Computed values

[r²SCAN] tetragonal V₃NiPt₂ in P4/mmm, #123: maximum magnetic moment on an individual atom = 1.01 Bohr magnetons, saturation magnetic polarisation Js = 0.00 T, unsigned degree of spin polarisation at EF = 0.0 %, energetic preference for ferromagnetism over the lowest-lying alternative ordering = -33 meV per magnetic atom
[r2SCAN+rVV10] monoclinic KFe₂TaSe₄ in Cm, #8: maximum magnetic moment on an individual atom = 2.90 Bohr magnetons, saturation magnetic polarisation Js = 0.00 T, energetic preference for ferromagnetism over the lowest-lying alternative ordering = -19 meV per magnetic atom
[r2SCAN+U] BiCrO3 in Pnma: maximum magnetic moment on an individual atom = 2.43 Bohr magnetons, saturation magnetic polarisation Js = 0.00 T, energetic preference for ferromagnetism over the lowest-lying alternative ordering = -11 meV per magnetic atom; vs measured: BiCrO3 (C2/c): saturation moment per atom = 0.01 μB (in a saturating field, approximate weak net moment of antiferromagnet, below 120 K); BiCrO3 (C2/c): ordered moment = 2.55 μB (for Cr, by neutron diffraction)
[r2SCAN+U] monoclinic CrW₂O₆ in Cm, #8: maximum magnetic moment on an individual atom = 2.52 Bohr magnetons, saturation magnetic polarisation Js = 0.70 T, energetic preference for ferromagnetism over the lowest-lying alternative ordering = 9.9 meV per magnetic atom
[r²SCAN] rhombohedral CuCrS₂ in R3m, #160: maximum magnetic moment on an individual atom = 2.75 Bohr magnetons, saturation magnetic polarisation Js = 0.00 T, energetic preference for ferromagnetism over the lowest-lying alternative ordering = -4 meV per magnetic atom; vs measured: ordered moment = 2.37 μB (for Cr, by neutron diffraction)
[GGA-PBE] M'-type GdTaO₄: maximum magnetic moment on an individual atom = 6.81 Bohr magnetons, saturation magnetic polarisation Js = 0.00 T, energetic preference for ferromagnetism over the lowest-lying alternative ordering = -2 meV per magnetic atom; vs measured: GdTaO4 (C2/c): saturation moment per atom = 1.147 μB (powder, saturating magnetisation at 2 K and 9 T)
[r2SCAN+rVV10] triclinic GdV₃Te₆ in P-1, #2: maximum magnetic moment on an individual atom = 7.05 Bohr magnetons, saturation magnetic polarisation Js = 0.53 T, unsigned degree of spin polarisation at EF = 83 %, energetic preference for ferromagnetism over the lowest-lying alternative ordering = 7 meV per magnetic atom
[r²SCAN] tetragonal MgMn₂As₂ in P-4m2, #115: maximum magnetic moment on an individual atom = 3.99 Bohr magnetons, saturation magnetic polarisation Js = 0.00 T, energetic preference for ferromagnetism over the lowest-lying alternative ordering = -453.5 meV per magnetic atom
[r2SCAN+U] Ni2B6O11 in C2: maximum magnetic moment on an individual atom = 1.71 Bohr magnetons, saturation magnetic polarisation Js = 0.00 T, energetic preference for ferromagnetism over the lowest-lying alternative ordering = -6 meV per magnetic atom
[r²SCAN] hexagonal U₃Rh₂AuZn₃ in P-62m, #189: maximum magnetic moment on an individual atom = 2.17 Bohr magnetons, saturation magnetic polarisation Js = 0.00 T, unsigned degree of spin polarisation at EF = 0.0 %, energetic preference for ferromagnetism over the lowest-lying alternative ordering = -11 meV per magnetic atom
[r2SCAN+rVV10] orthorhombic ReCl₄ in Cmce, #64: maximum magnetic moment on an individual atom = 1.55 Bohr magnetons, saturation magnetic polarisation Js = 0.00 T, energetic preference for ferromagnetism over the lowest-lying alternative ordering = -86 meV per magnetic atom
[r2SCAN+U+rVV10] CsW2Cl7 in P42/mmc: maximum magnetic moment on an individual atom = 1.91 Bohr magnetons, saturation magnetic polarisation Js = 0.00 T, energetic preference for ferromagnetism over the lowest-lying alternative ordering = -73 meV per magnetic atom
[r2SCAN+rVV10] Ca2NiO2Br2 in I4/mmm: maximum magnetic moment on an individual atom = 1.50 Bohr magnetons, saturation magnetic polarisation Js = 0.00 T
[r²SCAN] NaBiCu2O4 in Imm2: maximum magnetic moment on an individual atom = 0.49 Bohr magnetons, saturation magnetic polarisation Js = 0.00 T, energetic preference for ferromagnetism over the lowest-lying alternative ordering = -66 meV per magnetic atom
[r²SCAN] PtF6 in R-3: maximum magnetic moment on an individual atom = 0.66 Bohr magnetons, saturation magnetic polarisation Js = 0.25 T, unsigned degree of spin polarisation at EF = 100 %, energetic preference for ferromagnetism over the lowest-lying alternative ordering = 8 meV per magnetic atom
[r2SCAN+U+rVV10] CdCl2-type NiCl₂: maximum magnetic moment on an individual atom = 1.67 Bohr magnetons, saturation magnetic polarisation Js = 0.00 T, energetic preference for ferromagnetism over the lowest-lying alternative ordering = -1 meV per magnetic atom; vs measured: ordered moment = 2.11 μB (CdCl2 type, for Ni)